Task: estimate the hybrid DFT (HSE06) result for GaAlTe2 (space group P-6m2).
Answer: calculated Eg^dir 1.88 eV and calculated Eg (with SOC) 1.36 eV

Task: estimate the DFT (r2SCAN) result for the (211) surface of Ta4Fe4Si7 (space group I4/mmm).
Answer: vacuum work function 4.30 eV

Q: What does r2SCAN+rVV10 give for C4H10ONBr (space group P21/c)?
A: The STH level depth is 1.99 eV and the energy gain upon hole self-trapping is 0.757 eV.

Task: estimate the r2SCAN+rVV10 result for the (10-12) face of titanium arsenide TiAs (space group P6_3/mmc).
Answer: specific surface energy 1.60 J m⁻²

Q: What does r2SCAN+U give for Li4Mn2(PO4)3 (space group P-1)?
A: The formation enthalpy is -2.49 eV per atom.

Task: estimate the the study of a defect (r2SCAN+rVV10, against HSE06's band edges) result for a H_{i} center in tin bromide SnBr2 (space group Pnma).
Answer: formation energy of the defect with the Fermi level at mid-gap, under growth conditions that favour it 1.76 eV

Q: What does DFT (r2SCAN) give for the intermetallic Ba3Pt4Bi4 (013) surface (space group Immm) (remark: perhaps lowered by a distortion)?
A: The specific surface energy is 0.49 J m⁻².

Q: What does r2SCAN+rVV10 give for ordered MgTe0.75Se0.25 (space group P-4m2)?
A: The STH level depth is 0.72 eV and the energy gain upon hole self-trapping is 0.01 eV.

Task: estimate the DFT (r2SCAN) result for the (101) surface of Cu2Ga2TeS3 (space group C2).
Answer: specific surface energy 0.48 J m⁻²

Task: estimate the DFT (r2SCAN) result for Ni2O4Si (space group Fd-3m).
Answer: cell volume per atom 9.3 A^3/atom
Measurements on Ni2O4Si (Fd-3m) find a volume of 9.30 Å³/atom (293 K, diffraction).

Q: What does r2SCAN+rVV10 give for intermetallic Y2Ni2Sn (space group Immm)?
A: The shear modulus G is 35 GPa and the E-modulus is 94 GPa.

Q: What does r2SCAN+rVV10 give for the tantalum vanadium sulfide Ta2VS6 (space group Cm)?
A: The total magnetic moment per atom is 0.00 μB per atom.

Task: estimate the DFT (r2SCAN) result for the AlSbTeZn (001) surface (space group Pmm2) (remark: may be polar).
Answer: specific surface energy 0.55 J m⁻²

Q: What does r2SCAN+rVV10 give for the rubidium copper zirconium sulfide Rb2Cu2ZrS4 (space group C2/m)?
A: The cell volume per atom is 21.5 A^3/atom.

Task: estimate the DFT (r2SCAN) result for BiNi2ScO6 (space group R3).
Answer: calculated density 6.89 g/cc, energy above the convex hull of competing phases 59 meV atom⁻¹ and cohesive energy 5.03 eV per atom

Q: What does DFT (r2SCAN) give for intermetallic Nb2Co3Ga (space group P6_3/mmc)?
A: The current spin polarisation (positive for majority spin) is 38 %, the lowest plasma frequency ωp along any direction is 2.35 eV, the largest principal plasma frequency is 3.60 eV, the resistivity × mean free path (ρλ) is 16.8 10⁻¹⁶ Ω m², the best-axis ρλ product is 11.1 10⁻¹⁶ Ω m² and the highest ρλ among the transport axes is 22.7 10⁻¹⁶ Ω m².

Task: estimate the DFT (r2SCAN) result for B2Ga4O9 (space group Pmn2_1).
Answer: electronic contribution to the dielectric constant from r2SCAN 3.09

Task: estimate the an estimate of Ce³⁺'s light (r2SCAN+U ΔSCF and a learned potential's force constants, scaled to measurement) result for BaC2N2S2 (space group C2/c).
Answer: est. Ce(III) 5d-to-4f transition energy in emission 2.93 eV

Q: What does DFT (r2SCAN) give for the (110) face of scandium tantalum carbide Sc2TaC3 (space group Immm)?
A: The specific surface energy is 1.92 J m⁻².

Q: What does DFT (r2SCAN) give for CeRhSi3 (space group I4mm)?
A: The maximum local moment m_max is 0.82 μ_B, the μ0M is 0.00 T, the unsigned degree of spin polarisation at EF is 0.00 % and the ferromagnetic stabilization energy relative to the lowest competing magnetic order is -7 meV per magnetic atom.
In experiments on CeRhSi3 (I4mm), the ordered moment is 0.13 μB (tetragonal, for Ce, neutron diffraction).

Q: What does DFT (r2SCAN) give for the inverse spinel FeGa2O4 (100) surface (space group Imma)?
A: The specific surface energy is 1.25 J m⁻².

Q: What does DFT (r2SCAN) give for Ti3Al7 (space group I41/amd)?
A: The calculated density is 3.53 g/cc, the energy above the convex hull of competing phases is 15 meV atom⁻¹, the cohesive energy is 4.36 eV per atom and the DOS at the Fermi level is 0.44 per eV per atom.

Q: What does DFT (r2SCAN) give for the GeN4Sr4 (011) surface (space group C2/c) (remark: perhaps lowered by a distortion)?
A: The specific surface energy is 0.72 J m⁻².

Task: estimate the G0W0 with the Bethe-Salpeter equation (from r2SCAN) result for Ca5N6Si2 (space group C2/c) (remark: estimated for the indirect exciton, with the direct one at 3.61 eV).
Answer: calculated optical bandgap at the G0W0/BSE level 3.42 eV